vdW-DF-cx gives a neutral cesium-site vacancy (V_Cs) in trigonal CsRhSe2 (space group P-3m1) (36-site supercell) (remark: doubtful) a M_tot per cell of 0.002 Bohr magnetons and a maximum local spin moment of 0.000 Bohr magnetons. rSCAN predicts that a gallium-on-magnesium substitution (Ga_Mg) (site 2 of 2) in beta-magnesium molybdate (25% Ga doping) has a calculated widest band gap in the vicinity of the Fermi level of 3.488 eV and a calculated energy separation between the highest filled and lowest empty states of 0.000 eV. Experimentally, undoped MgMoO4 (C2/m) has a band gap of 4.97 eV (single crystal, optical absorption edge).